MgIn2Se4 [Imma]
functional: HSE06 hybrid DFT
computed smallest direct gap: 0.98 eV

CsSnICl2 [P4/mbm]
functional: r²SCAN+rVV10
computed smallest direct gap: 0.67 eV

Ba2TaSbO6 [R3, #146]
functional: HSE06 hybrid DFT
computed smallest direct gap: 3.86 eV

Ca3WO6 [P21/c]
functional: HSE06 hybrid DFT
computed smallest direct gap: 4.98 eV
density ρ: 5.17 g/cm³

Na3SeF [Pm-3m, #221]
functional: HSE06+D3
computed smallest direct gap: 3.80 eV
density ρ: 3.29 g/cm³
ΔE vs. competing phases: -11 meV atom⁻¹

silver antimony diselenide (AgSbSe2) [Cmc2_1, #36]
functional: HSE06 hybrid DFT
computed smallest direct gap: 1.59 eV

SrBiO2Cl [Cmcm, #63]
functional: HSE06 hybrid DFT
computed smallest direct gap: 4.64 eV
experimental value: band gap = 3.5 eV (powder)

ZnP2S3 [P3, #143]
functional: HSE06 hybrid DFT
computed smallest direct gap: 3.60 eV

Si3P2 [C2/m, #12]
functional: HSE06 hybrid DFT
computed smallest direct gap: 1.69 eV

cesium diiodobromide (CsI2Br) [R3m, #160]
functional: HSE06 hybrid DFT
computed smallest direct gap: 2.91 eV

ScSBr [P4_2/mmc, #131]
functional: HSE06 hybrid DFT
computed smallest direct gap: 2.41 eV

CdGeSiO5 [C2/c, #15]
functional: HSE06 hybrid DFT
computed smallest direct gap: 3.98 eV
density ρ: 5.73 g/cm³
ΔE vs. competing phases: 113 meV atom⁻¹

potassium tetrachloroborate (KBCl4) [Pnma, #62]
functional: HSE06 hybrid DFT
computed smallest direct gap: 7.16 eV

InSCl [P2_1/m, #11]
functional: HSE06 hybrid DFT
computed smallest direct gap: 2.67 eV

Ba2CrS2Br2 [I4/mmm, #139]
functional: HSE06 hybrid DFT
computed smallest direct gap: 2.71 eV

Ge2SiH [P1, #1]
functional: HSE06 hybrid DFT
computed smallest direct gap: 1.11 eV

Cs2CrSnCl6 [I4/mmm, #139]
functional: HSE06 hybrid DFT
computed smallest direct gap: 1.64 eV

zirconium nitride bromide (ZrNBr) [Pmmn, #59]
functional: r²SCAN+D4
computed smallest direct gap: 2.22 eV

LaHgMo2O8 [P-1, #2]
functional: HSE06 hybrid DFT
computed smallest direct gap: 4.12 eV

PbLaO2I [Cmcm, #63]
functional: HSE06 hybrid DFT
computed smallest direct gap: 4.21 eV
density ρ: 7.05 g/cm³
ΔE vs. competing phases: 17 meV atom⁻¹

Sc2(CN2)3 [C2/m]
functional: HSE06 hybrid DFT
computed smallest direct gap: 4.02 eV

tin(II) sulfate (SnSO4) [Pnma, #62]
functional: r2SCAN meta-GGA
computed smallest direct gap: 4.73 eV

Cs2LiScCl6 [Fm-3m, #225]
functional: HSE06 hybrid DFT
computed smallest direct gap: 5.42 eV
density ρ: 3.19 g/cm³
ΔE vs. competing phases: 11 meV atom⁻¹

Zn2GeO4 [P4122]
functional: r2SCAN meta-GGA
computed smallest direct gap: 2.43 eV
experimental value: Zn2GeO4 (R-3): band gap = 4.68 eV

RaThO3 [P4/mbm, #127]
functional: HSE06 hybrid DFT
computed smallest direct gap: 4.71 eV

magnesium chlorite (Mg(ClO2)2) [C2/c, #15]
functional: HSE06 hybrid DFT
computed smallest direct gap: 4.06 eV

Li6MgBr6Cl2 [Cm, #8]
functional: HSE06 hybrid DFT
computed smallest direct gap: 5.39 eV

Ca2Ga2As2S [P-3m1, #164]
functional: r2SCAN meta-GGA
computed smallest direct gap: 0.94 eV

holmium manganite (HoMnO3) [Pnma, #62]
functional: r2SCAN meta-GGA
remark: 4f levels left out
computed smallest direct gap: 1.14 eV
experimental value: HoMnO3 (P63cm): optical gap = 1.35 eV (powder, absorption edge)

thallium monofluoride (TlF) [Imm2, #44]
functional: HSE06 hybrid DFT
computed smallest direct gap: 3.56 eV

Al4As2O9 [Pbam]
functional: HSE06 hybrid DFT
computed smallest direct gap: 5.31 eV

KCuH2 [I4/mcm, #140]
functional: HSE06 hybrid DFT
computed smallest direct gap: 2.81 eV